{"formula": "silver orthovanadate (Ag3VO4)", "sg": "R3c, no. 161", "xc": "r2SCAN", "volume [Å³ per atom]": 14, "experiment": "Ag3VO4 (C2/c): volume 14.55 Å³/atom (153 K, diffraction)"}
{"formula": "MgOs2O6", "sg": "Pnn2, no. 34", "xc": "HSE06", "volume [Å³ per atom]": 11}
{"formula": "Ca2Nb3W3O18", "sg": "P-3m1", "xc": "r2SCAN", "volume [Å³ per atom]": 13}
{"formula": "Mg2NiTi5N8", "sg": "R-3m", "xc": "r2SCAN", "volume [Å³ per atom]": 10}
{"formula": "GaSi2Sb", "sg": "P3, no. 143", "xc": "r²SCAN+rVV10", "volume [Å³ per atom]": 24}
{"formula": "Ti2Pd2In", "sg": "P4/mbm, no. 127", "xc": "r2SCAN", "volume [Å³ per atom]": 17}
{"formula": "CaSc2Ni", "sg": "P4/nmm, no. 129", "xc": "r2SCAN", "volume [Å³ per atom]": 23}
{"formula": "La2S5", "sg": "P4_2/mnm, no. 136", "xc": "r²SCAN+rVV10", "volume [Å³ per atom]": 26}
{"formula": "KBiScOsO6", "sg": "R3", "xc": "HSE06", "volume [Å³ per atom]": 13}
{"formula": "Li7Mn9Rh7O32", "sg": "Cm, no. 8", "xc": "r²SCAN+U", "volume [Å³ per atom]": 10}
{"formula": "bismuth oxyfluoride (BiOF)", "sg": "I-4, no. 82", "xc": "r2SCAN", "volume [Å³ per atom]": 16, "experiment": "BiOF (P4/nmm): volume 14.57 Å³/atom (diffraction)"}
{"formula": "MgPt3O6", "sg": "Cmmm, no. 65", "xc": "r2SCAN", "volume [Å³ per atom]": 11}
{"formula": "RhAu3Sb2", "sg": "Pm", "xc": "r²SCAN+rVV10", "volume [Å³ per atom]": 20}
{"formula": "beta-RbCuC2", "xc": "r2SCAN", "volume [Å³ per atom]": 25, "experiment": "volume 24.47 Å³/atom (diffraction)"}
{"formula": "SiSO4", "sg": "C2, no. 5", "xc": "r²SCAN+rVV10", "volume [Å³ per atom]": 16}
{"formula": "MnRu4AlB2", "sg": "R-3m, no. 166", "xc": "r2SCAN", "volume [Å³ per atom]": 12}